DFT results

| crystal | symmetry | case | functional | remark | result | observed |
|---|---|---|---|---|---|---|
| famatinite-type Cu3SbSe4 | - | - | r²SCAN-L | - | E_form -0.2 eV per atom | formation enthalpy -178.6 kJ/mol, or -0.2314 eV/atom (298 K, EMF) |
| D022 TiAl3 | I4/mmm | - | MACE-MPA-0 (a learned potential that was trained on PBE), at its own relaxed structure and not DFT's | - | V/N 16 A^3/atom | - |
| D022 niobium trialuminide | I4/mmm, #139 | - | revPBE | - | V/N 16 A^3/atom | - |
| CeRu2Si2 | I4/mmm | - | OFR2 | - | single-crystal elastic constant C33 230 GPa; single-crystal elastic constant C44 74.1 GPa; single-crystal elastic constant C66 121 GPa | C33 121.5 GPa (tetragonal ThCr2Si2-type, 300 K, elastic constants reported in earlier work) |
| orthorhombic CsGeB3O7 | Pna2_1, #33 | on the r2SCAN structure | G0W0 from r²SCAN | - | theoretical minimum direct band gap 8.32 eV | band gap 5.76 eV |
| helvite (Be3Mn4Si3O12S) | - | - | revPBE+D3 | D3 may have made this false | E_form -2.2 eV per atom | - |
| chalcopyrite copper indium sulfide | - | - | DFT (LDA) | - | lattice parameter along the a axis 5.427 Å; c lattice constant 10.927 Å | a = 5.52 Å (298 K) |
| full-Heusler Mn2VAl | - | - | vdW-DF2 | - | lattice parameter along the a axis 5.896 Å | a = 5.897 Å (L2_1 Heusler, polycrystal, 298 K, annealed, X-ray diffraction) |
| bromellite (beryllium oxide) | - | - | SCAN | - | V/N 7 A^3/atom | volume 6.90 Å³/atom (diffraction) |
| monoclinic Bi2Hg3S2Cl8 | C2/m, #12 | - | LAK | - | V/N 28 A^3/atom | volume 26.40 Å³/atom (293 K, diffraction) |
| PrB6 | Pm-3m | - | PBE+D3 | - | E_form -0.5 eV per atom | - |
| rock-salt RbBr | Fm-3m | - | r²SCAN0 | - | total (electronic + ionic) dielectric constant 5 | static permittivity 5 (at 2 MHz) |
| lawrencite (FeCl2) | R-3m | - | r²SCAN+D4, with HSE06's ε∞ | - | total (electronic + ionic) dielectric constant 6 | - |
| Cu3Au-type HfRh3 | - | - | r²SCAN+D4 | - | longitudinal acoustic velocity (v_L) 5.55 km/s; transverse sound speed c_T 3.08 km/s; T_D 413 K | Debye temperature 400 K (calorimetric, annealed 3 h at 1700 C) |
| CrB-type niobium monoboride | Cmcm, #63 | - | revPBE+D3 | - | E_form -0.9 eV per atom | - |
| trigonal Cs3Bi2I6Cl3 | P-3m1, #164 | - | r²SCAN0 | - | E_form -1.3 eV per atom | - |